P4 S1 Y5 [I4/m] by r2SCAN+rVV10 -> enthalpy of formation -2.03 eV/atom
RbSbS3 [P21] by r2SCAN+rVV10 -> enthalpy of formation -0.66 eV/atom
Cu2 Ge1 S1 Te2 [Cc] by r2SCAN+rVV10 -> enthalpy of formation -0.18 eV/atom
Al7 Au4 Y3 [C2/m] by DFT-r2SCAN -> enthalpy of formation -0.75 eV/atom
Cu1 Ni7 P8 Sc8 [Pm], no spin by DFT-r2SCAN -> enthalpy of formation -1.24 eV/atom
alumotantite (AlTaO₄) by DFT-r2SCAN -> enthalpy of formation -3.21 eV/atom
La2MgNiO6 [R-3] by r2SCAN+rVV10 -> enthalpy of formation -2.90 eV/atom
Dy3HfN4 [Cmmm] by DFT-r2SCAN -> enthalpy of formation -2.00 eV/atom
calcium ferrite-type MgAl₂O₄ [Pnma] by DFT-r2SCAN -> enthalpy of formation -3.18 eV/atom [expt.: MgAl2O4 (Fd-3m): formation enthalpy = -2299 kJ/mol (298 K, NIST-JANAF thermochemical tables)]
Ag1 Sb1 Te1 [C2/m] by DFT-HSE06 -> enthalpy of formation -0.08 eV/atom
Li1 Pd6 Te1 [I4/mmm] by DFT-r2SCAN -> enthalpy of formation -0.30 eV/atom
Al2 Mg2 Se5 [P3̄m1] by r2SCAN+rVV10 -> enthalpy of formation -1.21 eV/atom
Cd1 In8 P8 S8 Zn7 [P1] by DFT-HSE06 -> enthalpy of formation -0.59 eV/atom
Ag1 K1 S3 Zr1 [Cmc2₁], no spin by r2SCAN+rVV10 -> enthalpy of formation -1.35 eV/atom
Ni1 Te1 [R3̄m] by r2SCAN+rVV10 -> enthalpy of formation -0.14 eV/atom [expt.: Ni1 Te1 (NiAs type, P63/mmc): formation enthalpy = -8.52 kcal/mol (298 K)]
Ti9In3O2 [C2/m] by DFT-r2SCAN -> enthalpy of formation -0.97 eV/atom